DFT results

PBE+U predicts that Cr₃MoO₁₂Sr₄ [P4/mmm] has an average volume per atom of 12.2 Å3/atom.

PET-OMat-S (machine-learned potential) predicts that ZrTaSi2 [P4/mmm] has an average volume per atom of 18.2 Å3/atom.

GGA-PBEsol predicts that AsIn₂P [P4̄m2] (uniaxial strain ∥ [001]: +1.5%) has a strain energy of 0.948 meV/atom and a longitudinal stress in uniaxial tension (+) or compression (−) of 0.758 GPa.

GGA-PBE gives LaLi2In [Fm-3m] (at 2 GPa) an average volume per atom of 21.8 Å3/atom.

PET-OMAD-S (machine-learned potential) gives tetragonal BaO₃Ti a softest optical mode frequency at q = 0 (negative if unstable) of -118.5 cm-1.

GGA-PBE predicts that HfN₂Zr [P6̄m2] (ε_biax = +1.6% in the (0001) plane) has an electronic density of states near the Fermi level (within about 0.2 eV) of 0.257 states/eV per atom, a strain energy of 10.66 meV/atom and a mean in-plane stress (negative in compression) of 9.052 GPa.

r²SCAN gives MoNbP₃Ta [P6̄] (remark: doubtful: it includes the strain energy of another functional's geometry) a formation enthalpy of -0.93 eV/atom.

Tersoff (force field) predicts that Ge₃Si [R3m] has an average volume per atom of 21.9 Å3/atom.

GGA-PBEsol gives Nb₂O₅ [Pmm2] a unit-cell parameter a of 3.808 Å, a lattice constant b of 7.314 Å, a lattice parameter c of 6.184 Å, a theoretical density of 5.125 g/cm^3, a mean nearest-neighbor separation of 1.917 Å and a smallest separation between any niobium atom and another atom of 1.882 Å. As measured, Nb2O5 (phase not stated) has a density of 4.47 g/cm³ (given as specific gravity).

r²SCAN predicts that Cd2ZnSe3 [I-4m2] (+2% biaxial strain in the (001) plane) has a unit-cell parameter a of 4.293 Å, a lattice parameter c of 17.60 Å, a theoretical density of 5.396 g/cm^3, a mean nearest-neighbor separation of 2.576 Å, a minimum first-shell distance around Se of 2.499 Å and a distance from selenium to the furthest atom in its first coordination sphere of 2.655 Å.

PBE+D3(BJ) gives CdZnSSe [P3m1] (-2.4% biaxial strain in the (0001) plane) an average volume per atom of 23.0 Å3/atom.

r²SCAN gives Ta [Im3̄m] an average volume per atom of 18.1 Å3/atom. In the lab, it shows a volume of 18.06 Å³/atom (diffraction).